Computed values

compound	symmetry	system	functional	remark	volume [Å³ per atom]	expt.
rhombohedral In4Cd3	R-3m, no. 166	under 4.5 GPa	r²SCAN	-	23	-
tetragonal Ti8PdAuZn2	I4/mmm, no. 139	-	r²SCAN	-	16	-
NaBa2O6I	Fm-3m	-	PBEsol	-	14	-
La2Mo2C3	C2/m	+1.5% biaxial strain in the (100) plane	optB88-vdW	-	17	-
wurtzstannite Cu2CdGeS4	-	biaxially strained by -1% in the (010) plane	r²SCAN	-	20	unstrained Cu2CdGeS4 (Pmn21): volume = 19.85 Å³/atom (diffraction)
rhombohedral Hf2Sn2C3O	R-3m, no. 166	under 15 GPa	TM	-	12	-
Mg2Zn5O7	Imm2	Imm2 order with 43% unlike pairs	vdW-DF	-	13	-
orthorhombic ordered CdS0.25Se0.25Te0.5	Amm2, no. 38	-	PET-OMat-S (machine-learned potential)	-	32	-
monoclinic NaAuTe2	C2/m, no. 12	-	PBEsol	-	31	-
trigonal LaErCu2Si2	P-3m1, no. 164	-	r²SCAN	-	20	-
orthorhombic ordered Cs2HgAs0.5Sb0.5	Amm2, no. 38	-	PET-OMat-S (machine-learned potential)	-	47	-
CaCuO2	Cmmm	-	HSE06	-	12	-
hexagonal LiNi5	P-62m, no. 189	-	PBEsol	-	10	-
CsCl-type MnPd	-	-	PBEsol	not the ground state	14	volume = 15.63 Å³/atom (diffraction)
BaCoZnAl	R3m	+3% biaxial strain in the (11-20) plane	PBEsol	-	23	-
tetragonal Y2Hf3NbRh6	I4mm, no. 107	-	r²SCAN	-	18	-